Simulation summary

Formula & Symmetry & Functional & Remark & Result & experiment \\
\hline
HfTaSi4 & C2/m & MACE-MPA-0 (machine-learned potential) & - & G$_{VRH}$ 106.2 GPa; aggregate Young's modulus Y (VRH) 262.2 GPa; maximum phonon frequency at Γ (simulation cell) 433.0 cm^-1; Poisson's ratio ν$_{H}$ in the Hill approximation 0.235; longitudinal wave velocity of the polycrystalline aggregate 6.002 km/s; shear sound speed (polycrystalline) 3.533 km/s & - \\
zinc-blende AlAs & F$\bar{4}$3m & LDA & - & G$_{VRH}$ 40.98 GPa; aggregate Young's modulus Y (VRH) 103.7 GPa; stiffness matrix element C11 110.6 GPa; stiffness matrix element C12 55.45 GPa; stiffness matrix element C44 53.46 GPa; Poisson's ratio ν$_{H}$ in the Hill approximation 0.266 & shear modulus = 42.4 GPa, Young's modulus = 116 GPa, C11 = 120.5 GPa (cubic, 298 K), C12 = 57 GPa (zincblende, 298 K), C44 = 57.2 GPa (zinc blende, 300 K), Poisson's ratio = 0.26 (zincblende) \\
ordered Al$_{0.25}$Ga$_{0.75}$As & Pm$\bar{3}$m & PET-OMAD-S (machine-learned potential) & - & G$_{VRH}$ 25.24 GPa; aggregate Young's modulus Y (VRH) 68.14 GPa; mixing enthalpy with respect to Fm$\bar{3}$m AlAs and Fm$\bar{3}$m GaAs 1.624 meV atom⁻¹ & - \\
NbMoAl$_{10}$ & R$\bar{3}$ & PET-OMat-S (machine-learned potential) & - & G$_{VRH}$ 80.52 GPa; aggregate Young's modulus Y (VRH) 192.5 GPa; stiffness matrix element C11 185.4 GPa; stiffness matrix element C12 29.72 GPa; stiffness matrix element C13 78.10 GPa; stiffness matrix element C33 228.8 GPa & - \\
cubic InP & F$\bar{4}$3m & PBE+D4 & - & G$_{VRH}$ 31.27 GPa; aggregate Young's modulus Y (VRH) 80.93 GPa; stiffness matrix element C11 91.86 GPa; stiffness matrix element C12 52.34 GPa; stiffness matrix element C44 42.53 GPa; Poisson's ratio ν$_{H}$ in the Hill approximation 0.294 & shear modulus = 34 GPa, Young's modulus = 89 GPa, C11 = 101.1 GPa, C12 = 56.1 GPa (298 K), C44 = 45.6 GPa, Poisson's ratio = 0.36 \\
ordered Cs$_{0.5}$Li$_{0.5}$Br$_{0.5}$Cl$_{0.5}$ & P4/nmm & revPBE+D3(BJ) & - & G$_{VRH}$ 7.50 GPa; aggregate Young's modulus Y (VRH) 19.46 GPa; stiffness matrix element C11 26.03 GPa; stiffness matrix element C12 20.65 GPa; stiffness matrix element C13 4.29 GPa; stiffness matrix element C33 33.82 GPa & - \\
PdSeS & P2$_{1}$/c & PET-MAD-S 1.6 (machine-learned potential) & doubtful: it relaxed to a cell whose proportions differ from the given one's by over 8% & G$_{VRH}$ 18.69 GPa; aggregate Young's modulus Y (VRH) 46.63 GPa & - \\
ordered In$_{0.5}$Al$_{0.5}$Sb$_{0.5}$As$_{0.5}$ & P3m1 & PBEsol & doubtful: the k-mesh, or the interpolation on it, may be too coarse & G$_{VRH}$ 22.96 GPa; aggregate Young's modulus Y (VRH) 60.16 GPa; stiffness matrix element C11 87.50 GPa; stiffness matrix element C12 43.11 GPa; stiffness matrix element C13 27.05 GPa; stiffness matrix element C33 106.3 GPa & - \\
PtAu & P4/mmm & EAM (force field) & - & G$_{VRH}$ 37.14 GPa; aggregate Young's modulus Y (VRH) 105.4 GPa; enthalpy of mixing ΔH$_{mix}$ with respect to pure Fm$\bar{3}$m platinum and Fm$\bar{3}$m gold 191.3 meV atom⁻¹; Poisson's ratio ν$_{H}$ in the Hill approximation 0.419; longitudinal wave velocity of the polycrystalline aggregate 3.611 km/s; shear sound speed (polycrystalline) 1.350 km/s & - \\
InAlO$_{3}$ & R32 & PBE & - & G$_{VRH}$ 83.65 GPa; aggregate Young's modulus Y (VRH) 218.3 GPa; stiffness matrix element C11 330.0 GPa; stiffness matrix element C12 157.5 GPa; stiffness matrix element C13 108.2 GPa; stiffness matrix element C33 283.3 GPa & - \\
ordered TiSi$_{0.5}$Ge$_{0.5}$N$_{2}$O & P1 & MACE-MPA-0+D3(BJ) (machine-learned potential) & - & G$_{VRH}$ 32.58 GPa; aggregate Young's modulus Y (VRH) 81.10 GPa; maximum phonon frequency at Γ (simulation cell) 799.8 cm^-1; mixing enthalpy with respect to Cc TiGeN$_{2}$O and Cc TiSiN$_{2}$O 11.29 meV atom⁻¹; Poisson's ratio ν$_{H}$ in the Hill approximation 0.245; longitudinal wave velocity of the polycrystalline aggregate 5.475 km/s & - \\
Si$_{3}$GeCSn & Cm & PET-OMat-S (machine-learned potential) & - & G$_{VRH}$ 38.12 GPa; aggregate Young's modulus Y (VRH) 99.11 GPa; maximum phonon frequency at Γ (simulation cell) 692.2 cm^-1; Poisson's ratio ν$_{H}$ in the Hill approximation 0.300; Vickers hardness predicted by an empirical model 5.756 GPa; longitudinal wave velocity of the polycrystalline aggregate 5.673 km/s & - \\
BaSeS & Cc & PBE & - & G$_{VRH}$ 12.28 GPa; aggregate Young's modulus Y (VRH) 32.73 GPa & - \\
ordered W$_{0.5}$Mo$_{0.5}$Si$_{2}$ & Cmme & PET-MAD-S 1.6 (machine-learned potential) & - & G$_{VRH}$ 176.4 GPa; aggregate Young's modulus Y (VRH) 407.1 GPa & - \\
Co$_{2}$NiCu$_{2}$ & Immm & MACE-MPA-0 (machine-learned potential) & - & G$_{VRH}$ 72.33 GPa; aggregate Young's modulus Y (VRH) 188.5 GPa; Poisson's ratio ν$_{H}$ in the Hill approximation 0.303; longitudinal wave velocity of the polycrystalline aggregate 5.367 km/s; shear sound speed (polycrystalline) 2.852 km/s; θ$_{D}$ from the mean sound velocity 422.3 K & - \\
AgAs$_2$CuTe$_2$ & Pmn2$_1$ & PET-OMat-S (machine-learned potential) & - & G$_{VRH}$ 14.16 GPa; aggregate Young's modulus Y (VRH) 38.60 GPa; Poisson's ratio ν$_{H}$ in the Hill approximation 0.363; longitudinal wave velocity of the polycrystalline aggregate 3.369 km/s; shear sound speed (polycrystalline) 1.562 km/s; θ$_{D}$ from the mean sound velocity 173.6 K & - \\